At the DFT-PBE level, TaGaB4 (Pmmm) shows a formation energy of 0.00 eV per atom. According to DFT-PBE, NiAs-type MnTe (under uniaxial strain of -1% in the [1-100] direction) has a lattice constant a of 4.059 Å, a lattice constant c of 6.426 Å, a density of 6.571 g/cm³, a mean distance to the nearest neighbour of 2.838 Å, a shortest distance from Te to its first shell of neighbours of 2.838 Å and a longest distance from Te to its first shell of neighbours of 2.852 Å. In experiments on unstrained MnTe (NiAs type, P63/mmc), a = 4.12, c = 6.69 Å. In experiments on unstrained MnTe (hexagonal, P63/mmc), the density is 6.2 g/cm³. According to DFT (LDA), WMo (Cmmm, no. 65) (-2% (001) biaxial strain) (remark: doubtful: the k-mesh, or the interpolation on it, may be too coarse) has a density of states within about 0.2 eV of the Fermi level of 0.565 states/eV per atom. At the DFT (LDA) level, ZnAl2SiO6 (P-3m1, no. 164) (P = 3 GPa) shows a hole mass (harmonic mean over directions) of 1.365 m_e. At the MACE-MPA-0 (machine-learned potential) level, filled skutterudite LaFe4P12 (+0.5% (001) biaxial strain) shows a volume of 14.2 Å³ per atom. Experiment gives unstrained LaFe4P12 (Im-3) a volume of 14.13 Å³/atom (diffraction). At the rVV10 level, WCr3O12 (Pm, no. 6) shows a lattice constant a of 4.115 Å, a lattice constant b of 3.524 Å, a lattice constant c of 13.44 Å, a density of 4.530 g/cm³, a mean distance to the nearest neighbour of 1.689 Å and a β of the conventional cell of 90.25 °. According to DFT-PBE, La3NbO7 (Cmcm) (+1% biaxial strain in the (001) plane) has a calculated smallest direct gap of 3.126 eV. At the DFT-PBEsol level, Se3MoO12 (P4mm) shows a density of 3.835 g/cm³, a mean distance to the nearest neighbour of 1.707 Å, a lattice constant a of 5.034 Å, a lattice constant c of 8.969 Å and a mean distance from the Se site to its 5 nearest neighbours of 1.780 Å. According to PW91, SiO2 (C2/c, no. 15) has a calculated smallest direct gap of 5.758 eV. In experiments on SiO2 (P42/mnm), the optical gap is 8.75 eV (single crystal, 290 K, optical absorption threshold). According to DFT-PBE, CaMnPb (Imm2, no. 44) has a magnetic moment of 0.00 μB per atom. At the PET-OMAD-S+D3(BJ) (machine-learned potential) level, double perovskite Cs2NaInCl6 (-1.6% (001) biaxial strain) shows an energy relative to the unstrained cell of 2.749 meV/atom and a mean in-plane stress, positive in tension of -1.054 GPa. According to DFT-PBEsol, scheelite ThGeO4 (-1.5% (001) biaxial strain) has a volume of 12.4 Å³ per atom. Experiment gives unstrained ThGeO4 (I41/amd) a volume of 14.24 Å³/atom (diffraction). At the DFT-PBE level, TaCr2 (P63/mmc) (+2.4% biaxial strain in the (11-20) plane) shows a calculated band gap of 0.00 eV. At the DFT (LDA) level, AuSbAsCl (P3m1, no. 156) (P = 6 GPa) shows a volume of 20.1 Å³ per atom. According to DFT-HSE06, Pb2ZrTiO6 (Pmm2, no. 25) (under uniaxial strain of +2% in the [001] direction) has a calculated smallest direct gap of 3.725 eV. At the DFT-PBEsol level, GaAlAsSb (P3m1, no. 156) (-2% (0001) biaxial strain) shows a lattice constant a of 4.077 Å, a lattice constant c of 6.930 Å, a density of 4.883 g/cm³, a mean distance to the nearest neighbour of 2.496 Å, a shortest distance from Al to its first shell of neighbours of 2.478 Å and a longest distance from Al to its first shell of neighbours of 2.664 Å. According to DFT-PBE, Li2Co3B (P4332, no. 212) has a magnetic moment of 0.48 μB per atom. According to PET-MAD-S 1.6 (machine-learned potential), an ultrathin sheet of CdSe has a lowest optical phonon at the zone centre (negative if imaginary) of 33.17 cm⁻¹. According to DFT-r2SCAN, Li2O (Pn-3m, no. 224) (remark: doubtful: the cell is unstable against strain in DFT) has an elastic constant C11 of 47.97 GPa, an elastic constant C12 of 57.35 GPa and an elastic constant C44 of 34.95 GPa. According to DFT-PBE, a sheet of CoC2N2S2 (+3% uniaxial strain in its plane, at right angles to a shortest lattice vector) (remark: without LO-TO splitting) has a highest zone-center phonon of 2093 cm⁻¹. At the DFT-PBEsol level, a sheet of FeCl2 (on the lattice of FeBr2) shows a density of states within about 0.2 eV of the Fermi level of 1.006 states/eV per atom, a spin polarisation near the Fermi level of -100 % and a largest spin moment on one atom of 3.523 μB. At the EAM (force field) level, PtCuTi (F-43m, no. 216) (remark: doubtful: the cell is unstable against strain in DFT) shows an elastic constant C11 of 153.5 GPa, an elastic constant C12 of 115.1 GPa and an elastic constant C44 of -10.94 GPa. At the r²SCAN0 level, MgSnGe2O4 (I4mm, no. 107) (P = 0.5 GPa) shows a calculated band gap of 2.51 eV. According to DFT-PBE, Al4Ga4P5As3 (Cm) has a mean distance from the Al site to its 4 nearest neighbours of 2.417 Å. At the PET-OMat-S (machine-learned potential) level, Ni3Ru (R-3m, no. 166) shows an elastic constant C44 of 95.11 GPa, a Poisson's ratio (Hill average) of 0.298, a longitudinal speed of sound in a polycrystal of 5.996 km/s, a transverse speed of sound in a polycrystal of 3.216 km/s and an elastic Debye temperature of 470.8 K. At the DFT-r2SCAN level, Ir7Pt (Cmmm) (+2.4% biaxial strain in the (010) plane) shows a density of states within about 0.2 eV of the Fermi level of 1.060 states/eV per atom, an energy relative to the unstrained cell of 29.88 meV/atom and a mean in-plane stress, positive in tension of 13.19 GPa. At the DFT-HSE06 level, TiSiC2 (P3m1) (+3% biaxial strain in the (0001) plane) shows a calculated band gap of 2.09 eV. According to DFT-PBEsol, Al2NiAg (R3m) (on the lattice of Co2NiAg) has a calculated band gap of 0.00 eV. At the PBE+D3(BJ) level, ScB5N6 (R32, no. 155) (P = 1 GPa) shows a volume of 9.3 Å³ per atom. At the DFT-PBE level, Sr2PbTiO6 (P4mm, no. 99) shows a density of 5.792 g/cm³, a mean distance to the nearest neighbour of 2.104 Å, a lattice constant a of 3.914 Å, a lattice constant c of 9.852 Å and a mean distance from the Pb site to its 6 nearest neighbours of 2.310 Å. At the rigid-ion Morse (force field) level, MgZn4O5 (Imm2, no. 44) (under uniaxial strain of +1.2% in the [010] direction) shows an energy relative to the unstrained cell of 0.487 meV/atom and a uniaxial stress, positive in tension of 1.085 GPa. At the DFT-PBEsol level, Nb shows a density of 8.850 g/cm³, a mean distance to the nearest neighbour of 2.829 Å, a lattice constant a of 3.267 Å and a mean distance from the Nb site to its 8 nearest neighbours of 2.829 Å. As measured, it has a density of 8.57 g/cm³ (bc cubic, 293 K) and a = 3.294 Å.